{"compound": "cerussite (PbCO3)", "space_group": "Pnma, orthorhombic", "method": "DFT-PBE", "V/N [Å3/atom]": 14.1, "lab value": "volume = 13.54 Å³/atom (diffraction)"}